First-principles data

compound & symmetry & system & functional & remark & result & lab value \\
\hline
V$_5$Pd & #65 & - & rev-vdW-DF2 & - & average volume per atom 13 A^3/atom & - \\
ordered Na$_{0.5}$Li$_{0.5}$BeAs & #164 & - & PBEsol on HSE06 bands + spin-orbit coupling & - & one-third of the trace of the electron mobility tensor at 300 K 61.34 cm²/Vs; electron mobility in the ab plane at 300 K 50.81 cm²/Vs; μ$_n$ (∥ c, T = 300 K) 82.40 cm²/Vs; isotropically averaged hole mobility (T = 300 K) 93.39 cm²/Vs; 300 K ab-plane hole mobility μ$_h$ 135.5 cm²/Vs; c-axis hole mobility at 300 K 9.234 cm²/Vs & - \\
SrIn$_2$SnO$_6$ & #146 & in the CaIn$_2$SnO$_6$ lattice & r2SCAN meta-GGA & - & calculated band-gap energy 2.3 eV & - \\
SeAs$_2$O$_6$F$_2$ & #147 & - & HSE06+BSE & - & lowest direct exciton binding energy 0.624 eV; energy of the first bright exciton 3.288 eV; n at 589 nm including e–h interaction 2.170 & - \\
HfTiNbIn & #99 & - & MACE-MPA-0 (machine-learned potential) & - & lowest optical-branch frequency at the BZ center (negative for an imaginary mode) 98.02 cm^-1 & - \\
ScOBr & #12 & - & r2SCAN+D3(BJ) & - & Br–neighbour distance averaged over the 2 closest atoms 2.868 angstrom & - \\
ordered Cd$_{0.25}$Mg$_{0.75}$Te & #25 & - & GW (G0W0@HSE06) & - & calculated band-gap energy 3.3 eV & Cd0.25Mg0.75Te (alloy, F-43m): band gap 2.8 eV (film) \\
ordered Hf$_{0.5}$Zr$_{0.5}$Br$_4$ & #3 & - & HSE06+D3 & - & lowest optical-branch frequency at the BZ center (negative for an imaginary mode) 22.58 cm^-1 & - \\
Ag$_2$LaYSe$_4$ & #10 & - & MACE-MPA-0 (machine-learned potential) & without LO-TO splitting & top zone-centre optical mode 174 cm^-1 & - \\
V$_5$Mo & #65 & - & LDA (VWN) & - & electronic density of states near the Fermi level (within about 0.2 eV) 1.436 states/eV per atom & - \\
Ba$_4$MgAl & #123 & - & SCAN+rVV10 & - & average volume per atom 46 A^3/atom & - \\
GaAl2PAs2 & Immm & - & r2SCAN meta-GGA & - & electronic density of states near the Fermi level (within about 0.2 eV) 0.380 states/eV per atom & - \\
orthorhombic SrCuO$_2$ & - & +2.4% [010]/[001] shear strain & vdW-DF-cx & - & electronic density of states near the Fermi level (within about 0.2 eV) 0.174 states/eV per atom; energy relative to the unstrained structure 1.921 meV atom⁻¹; τ 1.797 GPa & - \\
ordered In$_{0.5}$Ga$_{0.5}$BN$_2$ & #38 & under uniaxial strain of +3.6% in the [010] direction, other dimensions fixed & DFT-LDA & - & energy relative to the unstrained structure 13.35 meV atom⁻¹; σ (uniaxial, tension positive) 13.31 GPa & - \\
FeCo$_2$Ge & #123 & - & r2SCAN meta-GGA & - & electronic density of states near the Fermi level (within about 0.4 eV) 0.272 states/eV per atom; near-E$_F$ spin polarization 15.27 %; Γ-point frequency of the computational cell's topmost phonon branch 298.5 cm^-1; maximum local spin moment 3.140 μB & - \\
NbW3Al4 & Pm & - & DFT (PBEsol) & - & θ$_D$^el 236.8 K & - \\